First-principles data

Task: estimate the DFT (PBEsol) result for hcp yttrium (P63/mmc, no. 194) (at 3 GPa).
Answer: volume 29 Å³ per atom
As measured, Y (P63/mmc) at ambient pressure has a volume of 33.18 Å³/atom (diffraction).

Task: estimate the DFT (PBEsol) result for tetragonal Y3Si6N11 (P4bm, no. 100) (-1.5% biaxial strain in the (001) plane).
Answer: volume 12 Å³ per atom

Q: What does DFT (PBEsol) give for Pb5Zr3Ti2O15 (Cm) (+2% uniaxial strain along [100])?
A: The volume is 14 Å³ per atom.

Q: What does DFT (PBE) give for NbRu (P4/mmm) (at 6 GPa)?
A: The volume is 16 Å³ per atom.
In the lab, NbRu (P4/mmm) at ambient pressure shows a volume of 15.88 Å³/atom (diffraction).

Task: estimate the DFT (PBEsol) result for orthorhombic Sr3LaTaAl3O12 (Amm2, no. 38).
Answer: volume 11 Å³ per atom

Q: What does PET-OMat-S (machine-learned potential) give for trigonal Hf5MoC4 (P-3m1, no. 164)?
A: The volume is 15 Å³ per atom.

Task: estimate the DFT (r2SCAN) result for BaTe2 (I4/mcm).
Answer: volume 40 Å³ per atom

Task: estimate the WC result for cubic LiSc2Pt (Fm-3m, no. 225).
Answer: volume 17 Å³ per atom

Task: estimate the DFT (PBEsol) result for orthorhombic NaAgH2O2 (Pma2, no. 28).
Answer: volume 10 Å³ per atom

Task: estimate the PET-OMat-S (machine-learned potential) result for trigonal Sb2PCl (P3m1, no. 156) (at 1.5 GPa).
Answer: volume 26 Å³ per atom

Task: estimate the PET-OMat-S (machine-learned potential) result for orthorhombic Hf2ZrC3 (Cmcm, no. 63) (-1.6% biaxial strain in the (001) plane).
Answer: volume 12 Å³ per atom

Q: What does PBEsol+D3(BJ) give for RbPbI2Br (Pmmm) (at 6 GPa)?
A: The volume is 33 Å³ per atom.

Task: estimate the PET-OMat-S (machine-learned potential) result for cubic RuGe (Pm-3m, no. 221) (-1.2% uniaxial strain along [001]).
Answer: volume 14 Å³ per atom

Q: What does PBEsol+D3(BJ) give for cubic Li2AuSn (F-43m, no. 216)?
A: The volume is 16 Å³ per atom.
Measurements on it find a volume of 16.68 Å³/atom (diffraction).

Task: estimate the revPBE result for SrYIr4C4 (F222).
Answer: volume 15 Å³ per atom

Q: What does MACE-MPA-0 (machine-learned potential) give for L10 NiFe (P4/mmm) (+0.5% uniaxial strain along [100])?
A: The volume is 11 Å³ per atom.
In experiments on unstrained NiFe (P4/mmm), the volume is 11.49 Å³/atom (diffraction).

Task: estimate the GFN1-xTB (tight binding) result for monoclinic CoNi3GeSi3 (Pm, no. 6) (remark: doubtful: it relaxed to a cell whose proportions differ from the given one's by over 8%).
Answer: volume 13 Å³ per atom

Task: estimate the DFT (PBEsol) result for Ba2HfTiSe6 (P-3m1) (+2% uniaxial strain along [0001]).
Answer: volume 26 Å³ per atom

Task: estimate the SevenNet-0 (machine-learned potential) result for trigonal ordered Mg0.5Zn0.5S0.5Se0.5 (P3m1, no. 156) (at 1.5 GPa).
Answer: volume 23 Å³ per atom

Task: estimate the SevenNet-0 (machine-learned potential) result for MgZnGeSe4 (C2/m).
Answer: volume 25 Å³ per atom

Task: estimate the DFT (PBE) result for rhombohedral KNbO3 (R3m).
Answer: volume 13 Å³ per atom
As measured, KNbO3 (P4mm) has a volume of 12.98 Å³/atom (diffraction).

Q: What does DFT-LDA give for B4P3N (P-43m)?
A: The volume is 10 Å³ per atom.

Q: What does DFT (r2SCAN) give for beta-Zr2N2S?
A: The volume is 15 Å³ per atom.
Experimentally, it has a volume of 14.47 Å³/atom (diffraction).

Q: What does DFT (PBEsol) give for monoclinic In4Ga2N3As3 (Cm, no. 8)?
A: The volume is 19 Å³ per atom.